Simulation summary

Task: estimate the PET-OMAD-S (machine-learned potential) result for trigonal Pb2MgS2Se (P3m1) (using the Pb2CdS2Se cell parameters).
Answer: lowest optical phonon at the zone centre (negative if imaginary) 45.11 cm⁻¹

Q: What does TPSS give for monoclinic SnGe4Te5 (Cm)?
A: The hole mass (harmonic mean over directions) is 0.055 m_e.

Q: What does DFT (r2SCAN) give for nickeline (NiAs) (P63/mmc)?
A: The volume is 14.1 Å³/atom.
Experiment gives it a volume of 14.07 Å³/atom (diffraction).

Q: What does HSEsol give for orthorhombic SrAl2TiO6 (Imm2)?
A: The computed band gap is 3.66 eV.

Q: What does DFT (r2SCAN) give for rhombohedral Nb3WMo3 (R3m) ((0001) in-plane biaxial strain of +2%)?
A: The strain normal to the (0001) plane is -1.533 %.

Q: What does DFT (r2SCAN) give for MgSc2Ga2 (P4/mbm) (+1.5% biaxial strain in the (001) plane, other dimensions held)?
A: The density of states within about 0.2 eV of the Fermi level is 0.646 states/eV per atom.

Task: estimate the r2SCAN+rVV10 result for orthorhombic TiMo (Cmmm) (remark: doubtful: it includes the strain energy of another functional's geometry).
Answer: energy relative to the Pmm2 structure 5.93 meV/atom

Task: estimate the r2SCANh result for monoclinic PtSn3S5Se3 (Pm).
Answer: computed band gap 1.18 eV